compound, symmetry, system, theory, remark, result, observed
O6 Sr2 Ti1 Zr1, "Fm-3m, cubic", -, DFT-PBEsol, -, atomic volume 13.0 Å³/atom, -
marcasite-type ruthenium diantimonide(010) slab, -, 13.3 Å film, DFT (LDA), -, calculated electronic band gap 0.00 eV, "bulk RuSb2 (Pnnm): band gap = 0.3 eV (powder, 300 K, thermal activation of conductivity)"
diamond cubic Si, Fd-3m, "neutral Si vacancy, 32-atom cell", DFT-HSE06, -, calculated largest energy gap near the Fermi level 0.276 eV; calculated energy separation between the highest filled and lowest empty states 0.000 eV, undoped Si (Fd-3m): band gap = 1.17 eV (0 K)
Ge1 Si1 W1(010) slab, "Pmmn, orthorhombic", 16.1 Å film, DFT-r2SCAN, -, WF 4.54 eV, -
C1 N1 Ti1 W1, "P3m1, trigonal", "Zr-for-Ti substitution (Zr_Ti), 11.1% Zr", DFT-PBE, -, lattice parameter a 2.928 Å; c lattice constant 5.643 Å; average bond length at the dopant site (6 nearest neighbors) 2.272 Å; relative change in mean atomic volume 1.366 %, -
MnZnTe2, P-3m1, "(10-10) surface, 3.6 Å film", DFT-PBE, -, magnetic moment per atom 1.16 μ_B/atom, -
rock-salt lead(II) selenide, "Fm-3m, cubic", "neutral native Pb interstitial (Pb_i), 32-atom cell", MS2, -, calculated largest energy gap near the Fermi level 0.266 eV; calculated energy separation between the highest filled and lowest empty states 0.000 eV, "undoped PbSe (halite, Fm-3m): band gap = 0.27 eV"
Al3 F12 Y1, "Im-3m, cubic", -, MS2, -, effective mass of electrons 0.58 mₑ, -
Sb4 Se1 Te5(010) slab, "C2/m, monoclinic", 4.2 Å film, DFT-PBEsol, -, calculated electronic band gap 1.13 eV, -
GeSiO4, C2221, -, DFT-PBE, -, lattice parameter a 7.164 Å; b 7.169 Å; c lattice constant 7.110 Å, -
AuAlS3, Cc, "(010) surface, 16.9 Å film", DFT-PBE, -, IP 6.08 eV, -
C1 Hf1 N2 Zr2, "P3m1, trigonal", -, DFT-PBEsol, -, bulk modulus K 264 GPa, -
Mo2 W1, -, "(001) thin film, about 13 Å thick ({110} on the underlying cubic axes)", DFT (LDA), -, electronic DOS in a window of about ±0.2 eV centered on the Fermi energy 0.753 states/eV per atom, -
NbNi2Al, Fm-3m, "(110) surface, 8.4 Å film", DFT (LDA), -, WF 4.20 eV, -
Pb1 Si5 Sn2, "Cm, monoclinic", "In-for-Pb substitution (In_Pb), 1 in 4", DFT-r2SCAN, -, electronic DOS in a window of about ±0.4 eV centered on the Fermi energy 0.124 states/eV per atom, -
In4AlGa3O12, R3, -, DFT-r2SCAN, doubtful: it includes the strain energy of another functional's geometry, enthalpy of mixing ΔH_mix from the R3c end members InAlO3 and InGaO3 3.213 meV per atom, -
rutile-type silicon dioxide(001) slab, -, 12.1 Å film, DFT-PBE, -, surface formation energy 2.56 J/m², SiO2 (phase not stated): mean surface energy = 0.287 J/m² (surface free energy in vacuo)
As1 Pb1 Sb1 Si1, "R3m, rhombohedral", "ultrathin sheet, 2 layers", rev-vdW-DF2, -, cleavage energy 0.22 J/m², -
3R-WS2, R3m, "sheet, 1 layer", DFT (LDA), -, cleavage energy 0.20 J/m², -
chalcopyrite AgGaS2, I-42d, "(110) surface, 8.2 Å film", PET-OMAD-S (machine-learned potential), -, surface formation energy 0.40 J/m², -
As2 Ga3 P1(100) slab, "I-4m2, tetragonal", 4.0 Å film, r2SCAN+rVV10, -, surface formation energy 0.73 J/m², -
As1 Ga1 In1 P1, "Cm, monoclinic", "neutral native P interstitial (P_i), 36-atom cell", DFT-PBE, -, largest host-atom relaxation distance 1.319 Å, -
chalcopyrite ZnSnAs2, I-42d, -, MACE-MPA-0+D3(BJ) (machine-learned potential), -, atomic volume 25.3 Å³/atom, volume = 25.04 Å³/atom (diffraction)
Mo2S3Se, C2/m, "sheet, 3 layers", HSE06@PBE, -, calculated lowest direct band-gap energy E_dir 1.965 eV, -
NiAs-type chromium antimonide(11-20) slab, -, 4.0 Å film, DFT-PBE, -, WF 5.08 eV, -
thortveitite (scandium disilicate), "C2/m, monoclinic", "(110) facet, 5.1 Å film", DFT-PBE, -, surface formation energy 0.89 J/m², -
In3AlSb2P2, Pmm2, -, DFT-PBE, -, density ρ 4.756 g/cm3; average nearest-neighbor distance 2.588 Å; lattice parameter a 4.385 Å; b 8.688 Å; c lattice constant 6.204 Å; average nearest-neighbor distance around P (CN = 4) 2.588 Å, -
Ge1 Si1, "Cmc2_1, orthorhombic", "neutral Ge-on-Si antisite (Ge_Si), under +2.4% of biaxial strain in the (10-10) plane, 32-atom cell, Ge-rich", PW91, doubtful: it includes the strain energy of another functional's geometry, formation energy 0.05 eV, -
Hf1 Si2 Ta1(11-20) slab, "R-3m, rhombohedral", 7.3 Å film, DFT-PBEsol, -, average nearest-neighbor distance 2.526 Å; extent of the slab's atomic coordinates along the surface normal 6.072 Å; minimum atomic pair distance r_min 2.430 Å, -
wurtzite cuprous chloride(11-20) slab, -, 5.6 Å film, RPBE, -, surface formation energy -0.07 J/m², -
Ba2ZrTiO6, Fm-3m, -, rigid-ion Morse (force field), -, enthalpy of mixing ΔH_mix from the Pm-3m end members BaTiO3 and BaZrO3 -9.633 meV per atom, -
4H-elemental silver, "P6_3/mmc, hexagonal", -, DFT-PBEsol, -, lattice parameter a 2.870 Å; c lattice constant 9.371 Å, "a = 2.886, c = 10 Å (diffraction)"